khatyrkite (CuAl2)
functional: r2SCAN
bulk modulus: 115 GPa
experiment: bulk modulus = 117 GPa (powder, equation of state fit)

CsScHf3Zr8N16 (space group R3m)
functional: r2SCAN
bulk modulus: 71 GPa

HfW2GaC2 (space group No. 194)
functional: r2SCAN
bulk modulus: 250 GPa

Hf2ZrO3 (space group No. 189)
functional: r2SCAN
bulk modulus: 222 GPa

Gd4Cu2O (space group I4/mmm)
functional: r2SCAN
bulk modulus: 73 GPa

GaAl5O9 (space group No. 147)
functional: r2SCAN
bulk modulus: 253 GPa

Hf6ZnAl2 (space group No. 139)
functional: r2SCAN
bulk modulus: 116 GPa

Sc2Hf4Al3 (space group No. 193)
functional: PBEsol
bulk modulus: 102 GPa

SiO2 (space group No. 224)
functional: r2SCAN
bulk modulus: 303 GPa
experiment: SiO2 (amorphous, fused quartz): bulk modulus = 36.9 GPa (293 K)

eta-carbide-type Ti4Co2O
functional: r2SCAN
bulk modulus: 183 GPa
experiment: bulk modulus = 192 GPa (powder, 295 K, synchrotron XRD to 55.8 GPa)

Mn2WAl (space group No. 225)
functional: r2SCAN
bulk modulus: 150 GPa

YHf2Ga9 (space group No. 123)
functional: r2SCAN
bulk modulus: 94 GPa

Ca4PbTi3O12 (space group P21)
functional: r2SCAN
bulk modulus: 156 GPa

Ti9C4 (space group No. 157)
functional: r2SCAN
bulk modulus: 147 GPa

ScB3 (space group No. 51)
functional: r2SCAN
bulk modulus: 190 GPa

DyB2C (space group No. 135)
functional: r2SCAN
bulk modulus: 189 GPa